{"compound": "Pt6TeSe5", "space_group": "R32", "method": "PBE", "cell volume per atom [Å3/atom]": 19.9}
{"compound": "PbZrO3", "space_group": "I4/mcm", "method": "PET-MAD-S 1.6+D3(BJ) (machine-learned potential)", "cell volume per atom [Å3/atom]": 14.0, "experiment": "PbZrO3 (Pbam): volume 14.25 Å³/atom (300 K, diffraction)"}
{"compound": "thortveitite-type Ca2As2O7", "method": "PBEsol", "cell volume per atom [Å3/atom]": 14.5}
{"compound": "GaNbC2", "space_group": "P63mc", "method": "PBEsol", "cell volume per atom [Å3/atom]": 13.3}
{"compound": "Ag3VO4", "space_group": "C2/c", "method": "r2SCAN", "cell volume per atom [Å3/atom]": 14.5, "experiment": "volume 14.55 Å³/atom (153 K, diffraction)"}
{"compound": "ordered Mg0.5Hg0.5Se0.5Te0.5", "space_group": "R3m", "method": "LDA", "cell volume per atom [Å3/atom]": 29.4}
{"compound": "Cu2AsCl", "space_group": "P3m1", "system": "(0001) biaxial strain, ε = +1%", "method": "PBEsol", "cell volume per atom [Å3/atom]": 16.8}
{"compound": "Ti", "space_group": "Im-3m", "system": "at 20 GPa", "method": "MACE-MPA-0 (machine-learned potential)", "cell volume per atom [Å3/atom]": 14.9, "experiment": "Ti (Im-3m) at ambient pressure: volume 17.68 Å³/atom (298 K, diffraction)"}
{"compound": "Pt2CuIn", "space_group": "P4/mmm", "system": "+1% uniaxial strain along [100]", "method": "PET-OMat-S (machine-learned potential)", "cell volume per atom [Å3/atom]": 15.9}
{"compound": "Bi2Sb2SeTe5", "space_group": "Cm", "system": "+4.5% uniaxial strain along [010]", "method": "PBE+D3(BJ)", "cell volume per atom [Å3/atom]": 32.1}
{"compound": "Ga2ScAlO6", "space_group": "R3", "system": "R3 ordered phase, 100% dissimilar pairs", "method": "PBEsol", "cell volume per atom [Å3/atom]": 9.9}
{"compound": "ordered Sn0.25Ge0.75", "space_group": "P63mc", "system": "(0001) biaxial strain, ε = -0.5%", "method": "r2SCAN", "cell volume per atom [Å3/atom]": 25.6}
{"compound": "AlB2-type ZrB2", "space_group": "P6/mmm", "system": "(0001) biaxial strain, ε = -1.2%", "method": "AM05", "cell volume per atom [Å3/atom]": 9.9, "experiment": "unstrained ZrB2 (P6/mmm): volume 10.18 Å³/atom (diffraction)"}
{"compound": "ordered Zr0.5Hf0.5Mo2N3", "space_group": "P-3m1", "system": "ε_[0001] = -2%, uniaxial", "method": "PET-MAD-S 1.6 (machine-learned potential)", "cell volume per atom [Å3/atom]": 10.6}
{"compound": "Rb2PdF6", "space_group": "Fm-3m", "method": "SevenNet-l3i5 (machine-learned potential)", "cell volume per atom [Å3/atom]": 18.7, "experiment": "volume 17.48 Å³/atom (diffraction)"}
{"compound": "Ag2MnV3O8", "space_group": "R3m", "method": "SevenNet-0 (machine-learned potential)", "remark": "not the ground state", "cell volume per atom [Å3/atom]": 12.7}